Within PBE, monoclinic MgZnO2 in Pm ((001) plane strained biaxially by -1.5%) is found to have a length of lattice vector a of 5.154 angstrom, a b-axis length of 3.253 angstrom, a lattice constant c of 11.54 angstrom, a ρ of 4.176 g/cc, a mean NN distance of 1.982 angstrom and a shortest bond length from Mg to its first coordination sphere of 1.969 angstrom.

CdFe2O4 in I41/amd was studied in r2SCAN, where its length of lattice vector a equals 6.123 angstrom, its lattice constant c equals 8.834 angstrom, its ρ equals 5.778 g/cc, its mean NN distance equals 2.049 angstrom, its shortest bond length from O to its first coordination sphere equals 2.031 angstrom and its longest O bond length in the first coordination shell equals 2.157 angstrom. In experiments on CdFe2O4 (spinel, Fd-3m), the density is 5.76 g/cm³ (X-ray density).

B2 GdMg in Pm-3m was studied in PBEsol, where its length of lattice vector a equals 3.780 angstrom, its ρ equals 5.582 g/cc and its mean NN distance equals 3.274 angstrom. Experiment gives it a = 3.787 Å (CsCl type) and a density of 5.442 g/cm³ (CsCl type, powder, 302 K, X-ray diffraction).

Within PBEsol, CuAu-I-type PtMn (remark: not the ground state) is found to have a length of lattice vector a of 2.865 angstrom, a lattice constant c of 3.520 angstrom, a ρ of 14.37 g/cc, a mean NN distance of 2.684 angstrom, a shortest bond length from Mn to its first coordination sphere of 2.684 angstrom and a longest Mn bond length in the first coordination shell of 2.865 angstrom. In experiments on it, a = 2.827 Å (β1, primitive tetragonal, 50 at.% Pt, c/a = 1.298, X-ray diffraction).

Within PBE, a sheet of SnPtS2Se2 is found to have a length of lattice vector a of 3.723 angstrom, a b-axis length of 6.425 angstrom, a mean NN distance of 2.489 angstrom, a thickness d from the bottommost to the topmost atom of 2.918 angstrom, a shortest bond length from Se to its first coordination sphere of 2.515 angstrom and a longest Se bond length in the first coordination shell of 2.714 angstrom.

monoclinic BaTiO2S in Pm ([010] axis strained uniaxially by -2.4%) was studied in PBE, where its length of lattice vector a equals 4.977 angstrom, its b-axis length equals 3.695 angstrom, its lattice constant c equals 5.033 angstrom, its ρ equals 4.471 g/cc, its mean NN distance equals 2.107 angstrom and its shortest bond length from O to its first coordination sphere equals 1.744 angstrom.

Within PBEsol, Hf2ZrTiN4 in Cmmm (at 2 GPa) is found to have a length of lattice vector a of 6.265 angstrom, a b-axis length of 8.864 angstrom, a lattice constant c of 3.140 angstrom, a ρ of 10.52 g/cc and a mean NN distance of 2.191 angstrom.

B1 TaC ([111] axis strained uniaxially by -3%) was studied in PBEsol, where its length of lattice vector a equals 4.425 angstrom, its ρ equals 14.81 g/cc, its mean NN distance equals 2.212 angstrom, its shortest bond length from Ta to its first coordination sphere equals 2.212 angstrom, its longest Ta bond length in the first coordination shell equals 2.212 angstrom and its ⟨ε⊥⟩ equals 0.894 %. As measured, unstrained TaC (Fm-3m) has a = 4.456 Å. As measured, unstrained TaC (cubic, Fm-3m) has a density of 14.5 g/cm³ (293 K).

Within r2SCAN, cuprite Cu2O is found to have a length of lattice vector a of 4.257 angstrom, a ρ of 6.161 g/cc and a mean NN distance of 1.843 angstrom. In the lab, it shows a = 4.27 Å (cubic, 300 K) and a density of 6.14 g/cm³ (cuprite, from specific gravity).

Within PBEsol, trigonal CrVAsP in P3m1 (at a pressure of 1.5 GPa) is found to have a length of lattice vector a of 3.094 angstrom, a lattice constant c of 6.316 angstrom, a ρ of 6.624 g/cc, a mean NN distance of 2.344 angstrom and a ⟨d⟩ from the Cr site to its 6 NNs of 2.361 angstrom.

Within LDA, monoclinic WMo7 in P2/m is found to have a length of lattice vector a of 2.703 angstrom, a b-axis length of 8.826 angstrom, a lattice constant c of 5.175 angstrom, a ρ of 11.69 g/cc, a mean NN distance of 2.699 angstrom and a conventional unit cell angle β of 100.1 deg.

rhombohedral Ge2BiSb3Te8 in R3m ((0001) plane strained biaxially by -0.75%) was studied in rev-vdW-DF2, where its length of lattice vector a equals 4.268 angstrom, its lattice constant c equals 83.33 angstrom, its ρ equals 6.594 g/cc, its mean NN distance equals 2.999 angstrom, its shortest bond length from Te to its first coordination sphere equals 2.846 angstrom and its longest Te bond length in the first coordination shell equals 3.256 angstrom.

Within PBEsol, delta-WN in P-6m2 (-0.75% biaxial strain in the (0001) plane) is found to have a length of lattice vector a of 2.826 angstrom, a lattice constant c of 2.896 angstrom, a ρ of 16.41 g/cc, a mean NN distance of 2.181 angstrom, a shortest bond length from W to its first coordination sphere of 2.181 angstrom and a longest W bond length in the first coordination shell of 2.181 angstrom. In the lab, unstrained WN (delta, hexagonal, P-6m2) shows a = 2.893, c = 2.826 Å. In the lab, unstrained WN (hexagonal, P-6m2) shows a density of 15940 kg/m³.

Within PBEsol, monoclinic In5PAs2Sb2 in Cm is found to have a length of lattice vector a of 14.58 angstrom, a b-axis length of 4.401 angstrom, a lattice constant c of 10.76 angstrom, a ρ of 5.522 g/cc, a mean NN distance of 2.639 angstrom and a conventional unit cell angle β of 119.6 deg.

Within PBE, tetragonal LiNiO2 in P4/mmm ((110) plane strained biaxially by -0.75%) is found to have a length of lattice vector a of 2.896 angstrom, a lattice constant c of 3.808 angstrom, a ρ of 5.078 g/cc, a mean NN distance of 1.904 angstrom, a shortest bond length from Li to its first coordination sphere of 1.904 angstrom and a longest Li bond length in the first coordination shell of 2.062 angstrom. Experimentally, unstrained LiNiO2 (layered, R-3m) has a density of 4.7 g/cm³.

monoclinic Ag2Cu3NiSn2 in Pm ((001) plane strained biaxially by -1.2%) was studied in PBE, where its length of lattice vector a equals 4.964 angstrom, its b-axis length equals 4.406 angstrom, its lattice constant c equals 5.794 angstrom, its ρ equals 9.210 g/cc, its mean NN distance equals 2.655 angstrom and its shortest bond length from Cu to its first coordination sphere equals 2.589 angstrom.

CdCl2-type CoCl2 was studied in rev-vdW-DF2, where its length of lattice vector a equals 3.477 angstrom, its lattice constant c equals 17.14 angstrom, its ρ equals 3.604 g/cc, its mean NN distance equals 2.415 angstrom, its shortest bond length from Cl to its first coordination sphere equals 2.415 angstrom and its longest Cl bond length in the first coordination shell equals 2.415 angstrom. In the lab, it shows a = 3.54 Å (CdCl2 type) and a density of 3.36 g/cm³ (hexagonal, 298 K).

monoclinic CoBi2VO6 in C2/c was studied in PBE+U, where its length of lattice vector a equals 9.716 angstrom, its b-axis length equals 5.562 angstrom, its lattice constant c equals 9.897 angstrom and its conventional unit cell angle β equals 109.1 deg.

monoclinic SnSi3O8 in C2 ((001) plane strained biaxially by +2%) was studied in PBE, where its length of lattice vector a equals 7.480 angstrom, its b-axis length equals 7.449 angstrom, its lattice constant c equals 7.333 angstrom, its ρ equals 2.690 g/cc, its mean NN distance equals 1.656 angstrom and its shortest bond length from Si to its first coordination sphere equals 1.622 angstrom.

monoclinic CsEuGa4H4 in P2/m was studied in PBEsol, where its length of lattice vector a equals 5.133 angstrom, its b-axis length equals 4.309 angstrom, its lattice constant c equals 7.682 angstrom, its ρ equals 5.548 g/cc, its mean NN distance equals 1.869 angstrom and its conventional unit cell angle β equals 90.08 deg.

monoclinic ZrPtS4 in P2/c (at a pressure of 1 GPa) was studied in PBE+D3(BJ), where its length of lattice vector a equals 5.575 angstrom, its b-axis length equals 6.855 angstrom, its lattice constant c equals 6.137 angstrom, its ρ equals 5.872 g/cc, its mean NN distance equals 2.437 angstrom and its shortest bond length from S to its first coordination sphere equals 2.395 angstrom.

Within PBEsol, hexagonal TaMo2B6 in P6/mmm is found to have a length of lattice vector a of 3.060 angstrom, a lattice constant c of 9.747 angstrom, a ρ of 9.197 g/cc and a mean NN distance of 1.976 angstrom.

tetragonal Al3NAs2 in I-4m2 was studied in PBEsol, where its length of lattice vector a equals 3.741 angstrom, its lattice constant c equals 15.17 angstrom, its ρ equals 3.829 g/cc and its mean NN distance equals 2.213 angstrom.

trigonal K3NaCr2O8 in P-3m1 (at a pressure of 6 GPa) was studied in r2SCAN, where its length of lattice vector a equals 5.560 angstrom, its lattice constant c equals 7.252 angstrom, its ρ equals 3.184 g/cc, its mean NN distance equals 1.884 angstrom, its shortest bond length from Na to its first coordination sphere equals 2.229 angstrom and its longest Na bond length in the first coordination shell equals 2.229 angstrom. In the lab, K3NaCr2O8 (hexagonal, P-3m1) at ambient pressure shows a density of 2.767 g/cm³. In the lab, K3NaCr2O8 (P-3m1) at ambient pressure shows a = 5.858, c = 7.523 Å (diffraction).

Fe2CoNi in P4/mmm (at 7.5 GPa) was studied in PBEsol, where its length of lattice vector a equals 2.854 angstrom, its lattice constant c equals 15.65 angstrom, its ρ equals 8.960 g/cc, its mean NN distance equals 2.400 angstrom, its shortest bond length from Fe to its first coordination sphere equals 2.388 angstrom and its longest Fe bond length in the first coordination shell equals 2.854 angstrom.

Within PBE, B2 MnPd is found to have a length of lattice vector a of 3.107 angstrom, a ρ of 8.934 g/cc and a mean NN distance of 2.691 angstrom. Measurements on it find a = 3.15 Å (diffraction).

Within PBEsol, GaB2N3 in Imm2 is found to have a length of lattice vector a of 2.724 angstrom, a b-axis length of 8.232 angstrom, a lattice constant c of 3.963 angstrom, a ρ of 4.984 g/cc, a mean NN distance of 1.621 angstrom and a shortest bond length from N to its first coordination sphere of 1.561 angstrom.

anti-CdI2-type Ti2O in P-3m1 (+0.5% biaxial strain in the (0001) plane) was studied in PBEsol, where its length of lattice vector a equals 2.968 angstrom, its lattice constant c equals 4.711 angstrom, its ρ equals 5.162 g/cc, its mean NN distance equals 2.112 angstrom, its shortest bond length from Ti to its first coordination sphere equals 2.112 angstrom and its longest Ti bond length in the first coordination shell equals 2.112 angstrom. Measurements on unstrained Ti2O (hexagonal, P-3m1) find a = 2.959, c = 4.845 Å and a density of 5 g/cm³ (X-ray density).

tetragonal RbInS2 in I-42d (at a pressure of 3 GPa) was studied in PBEsol, where its length of lattice vector a equals 7.299 angstrom, its lattice constant c equals 7.935 angstrom, its ρ equals 4.154 g/cc, its mean NN distance equals 2.617 angstrom, its shortest bond length from In to its first coordination sphere equals 2.438 angstrom and its longest In bond length in the first coordination shell equals 2.438 angstrom.

Within r2SCAN, tetragonal Pb3Cd3S2Se4 in P4mm is found to have a length of lattice vector a of 4.204 angstrom, a lattice constant c of 17.39 angstrom, a ρ of 7.231 g/cc and a mean NN distance of 2.780 angstrom.

monoclinic CdZn3O4 in Cm was studied in PBEsol, where its length of lattice vector a equals 22.24 angstrom, its b-axis length equals 3.302 angstrom, its lattice constant c equals 5.796 angstrom, its ρ equals 6.014 g/cc, its mean NN distance equals 1.993 angstrom and its conventional unit cell angle β equals 104.8 deg.

Within PBE, hexagonal TmCo6Ge6 in P6/mmm is found to have a length of lattice vector a of 5.087 angstrom and a lattice constant c of 7.830 angstrom.